Simulation summary

C15 CaAl2 (Fd-3m)
functional: DFT (r2SCAN)
average volume per atom: 21.2 A^3/atom
observed: volume 21.49 Å³/atom (diffraction)

Cu3Ni (I4/mmm), uniaxial strain ∥ [100]: +1%
functional: DFT (r2SCAN)
lattice parameter c: 6.949 angstrom
density: 9.251 g/cm3
mean nearest-neighbour (NN) spacing: 2.490 angstrom
minimum distance from Cu to its nearest neighbors: 2.490 angstrom
longest Cu bond length in the first coordination shell: 2.538 angstrom
mean strain normal to the load axis: -0.395 %

PbSnSSe (R3m)
functional: DFT (PBEsol)
CBM effective mass: 0.39 m_e

gamma-GaSe (R3m), +2.4% biaxial strain in the (0001) plane
functional: DFT-LDA
computed minimum direct energy gap: 0.160 eV
observed: unstrained GaSe (R3m): band gap 2.0 eV

Al3PAs2 (P3m1), biaxial ε∥ = -0.5%, (0001) plane
functional: GFN1-xTB (tight binding)
elastic strain energy: 0.479 meV per atom
mean in-plane stress (negative in compression): -0.723 GPa

SnSSe (P63mc)
functional: LDA+SOC
density of states within about 0.2 eV of the Fermi energy: 0.374 states/eV per atom

akimotoite (magnesium metasilicate) (R-3)
functional: PBE+D3(BJ)
energy per atom referenced to the Ibam structure: -12.30 meV per atom

zinc monoselenide (ZnSe) (P63mc), in the ZnS lattice
functional: MACE-MPA-0+D3(BJ) (machine-learned potential)
bulk modulus B0: 121 GPa
observed: unstrained ZnSe (zincblende, F-43m): bulk modulus 62 GPa (ultrasonic)